Calculated properties

Within r2SCAN, YPt2AlP (P4/nmm) is found to have a formation energy from the elements of -1.11 eV/atom. strontium hydride fluoride (SrHF) (#216) (+0.75% equibiaxial strain in (001)) was studied in PBEsol, where its static relative permittivity equals 8.3. Within LDA, GaAl2 (P-3m1) is found to have a DOS near EF (about ±0.2 eV) of 0.387 states/eV per atom. Within PBE, GeSi₂O₆ (#21) (+3% equibiaxial strain in (001)) (remark: doubtful) is found to have a direction-averaged hole mass mh (harmonic mean) of 2.688 m0. Within PBEsol, Cu₂PbSnTe₄ (copper lead tin telluride) (#82) (+1.6% equibiaxial strain in (100)) is found to have an average volume per atom of 32.0 Å³ per atom. Sn4Ge7Si (P3m1) (-0.8% biaxial strain in the (0001) plane) was studied in r²SCAN+rVV10, where its DOS near EF (about ±0.4 eV) equals 0.109 states/eV per atom. Within PBE, 4H-silver (#194) (uniaxial [11̄00] strain of -0.75%) is found to have a DOS near EF (about ±0.2 eV) of 0.273 states/eV per atom and a Fermi velocity averaged over the Fermi surface of 13.58 10⁵ m/s. Experimentally, ZnS (P63mc) has a band gap of 3.83 eV (8H). 8H-ZnS (P63mc) was studied in PBE0@PBE, where its calculated bandgap equals 3.91 eV. Experiment gives Sn (Fd-3m) at ambient pressure a volume of 34.19 Å³/atom (diffraction). Within TPSS, tin (Sn) (#227) (P = 8 GPa) is found to have an average volume per atom of 31.2 Å³ per atom. TiSi2O6 (C222) (+2% biaxial strain in the (001) plane) was studied in PBE0, where its calculated bandgap equals 6.51 eV. As measured, unstrained CoAl2O4 (Fd-3m) has a highest zone-centre phonon of 755 cm⁻¹ (single crystal, Raman). Within PET-OMat-S (machine-learned potential), cobalt aluminate spinel (+1.2% equibiaxial strain in (001)) (remark: without LO-TO splitting) is found to have a highest phonon wavenumber at q = 0 (without LO–TO splitting) of 735 cm-1. Within MACE-MPA-0+D3(BJ) (machine-learned potential), ordered LiTa₀.₅Nb₀.₅O₃ (#148) is found to have a C44 of 106.7 GPa. WPbS₂Se₂ (#10) (at the lattice parameters of SnWS₂Se₂) was studied in LDA, where its DOS near EF (about ±0.2 eV) equals 0.368 states/eV per atom. Within PBEsol, Al2PAs (Pm) is found to have an average volume per atom of 21.6 Å³ per atom. VSi₅C₆ (#115) (P = 2.5 GPa) was studied in PBEsol, where its calculated bandgap equals 0.00 eV. Within PBEsol, Ti₄AlSi₃ (titanium aluminum silicide) (#139) is found to have a formation energy from the elements of -0.58 eV/atom. Within GFN1-xTB (tight binding), 21R-SiC (R3m) is found to have an energy relative to the P63mc phase of -9.05 meV/atom. Ca₄RbAsO₃ (#187) (uniaxial [0001] strain of -1.6%) was studied in PBE, where its strain energy Es equals 1.030 meV/atom and its axial stress under uniaxial loading (tensile positive) equals -0.730 GPa. Within PET-OMat-S (machine-learned potential), Fe₂CoNi intermetallic (#160) (remark: without LO-TO splitting) is found to have a highest phonon wavenumber at q = 0 (without LO–TO splitting) of 295 cm-1. Within PET-OMat-S (machine-learned potential), Ge₂VSbS₅ (#156) (remark: doubtful: it includes the strain energy of another functional's geometry) is found to have a formation energy from the elements of -0.33 eV/atom. Within PBEsol, rutile SnO2 (P42/mnm) (+2% biaxial strain in the (110) plane, other dimensions held) is found to have a strain energy Es of 14.96 meV/atom and an average of the two in-plane principal stresses (tension taken as positive) of 9.711 GPa. ZnSCl (#11) was studied in PBE+D3(BJ), where its volumetric mass density equals 3.909 g/cm^3, its mean nearest-neighbor separation equals 2.389 Å, its lattice constant a equals 3.771 Å, its b lattice parameter equals 4.621 Å, its c-axis lattice parameter equals 6.559 Å and its β (conventional cell) equals 98.94 °. Hf₂Zr₅N₇ (hafnium zirconium nitride) (#12) (-2.4% equibiaxial strain in (010)) was studied in PBE, where its DOS near EF (about ±0.4 eV) equals 0.308 states/eV per atom, its strain energy Es equals 22.31 meV/atom and its average of the two in-plane principal stresses (tension taken as positive) equals -12.97 GPa. Measurements on unstrained AgCuS (stromeyerite, Cmcm) find a density of 6.26 g/cm³. AgCuS (P4/nmm) (+3.6% biaxial strain in the (100) plane) was studied in PBEsol, where its c-axis lattice parameter equals 6.221 Å, its volumetric mass density equals 7.206 g/cm^3, its mean nearest-neighbor separation equals 2.460 Å, its shortest Ag nearest-neighbour distance equals 2.610 Å, its longest Ag bond length in the first coordination shell equals 2.975 Å and its perpendicular strain ε⊥ along the (100) normal equals -4.699 %. Experimentally, ScAs (Fm-3m) has a volume of 20.39 Å³/atom (diffraction). Within LAK, NaCl-type scandium arsenide is found to have an average volume per atom of 21.2 Å³ per atom. ordered Ga₀.₁₂₅Al₀.₈₇₅ (#123) was studied in r2SCAN (remark: doubtful), where its DOS near EF (about ±0.2 eV) equals 0.348 states/eV per atom. Within PBEsol, InAl₂ intermetallic (#139) (remark: without LO-TO splitting) is found to have a highest phonon wavenumber at q = 0 (without LO–TO splitting) of 266 cm-1. A freestanding sheet of bismuth selenide (Bi₂Se₃) (biaxially strained in plane by +2%) was studied in PET-MAD-S 1.6 (machine-learned potential) (remark: without LO-TO splitting), where its highest phonon wavenumber at q = 0 (without LO–TO splitting) equals 175 cm-1. Within TPSS, InGa₂N₃ (indium gallium nitride) (#156) is found to have a calculated bandgap of 0.42 eV. Sr2ZrTiO6 (I4/m) was studied in PBEsol, where its lowest optical-branch frequency at the BZ center (negative for an imaginary mode) equals -34.80 cm-1. FeCo₆ intermetallic (#166) (-0.75% equibiaxial strain in (0001)) was studied in PBEsol, where its lattice constant a equals 2.439 Å, its c-axis lattice parameter equals 42.41 Å, its volumetric mass density equals 9.334 g/cm^3, its mean nearest-neighbor separation equals 2.439 Å, its shortest Fe nearest-neighbour distance equals 2.439 Å and its longest Fe bond length in the first coordination shell equals 2.493 Å. Within PBEsol, ordered Ba₀.₅Ca₀.₅MnO₃ (#123) (remark: not the ground state) is found to have a density of states at the Fermi level of 0.255 states/eV per atom, a degree of spin polarisation around EF of 99.54 % and a largest local magnetic moment (spin contribution) of 2.654 μ_B.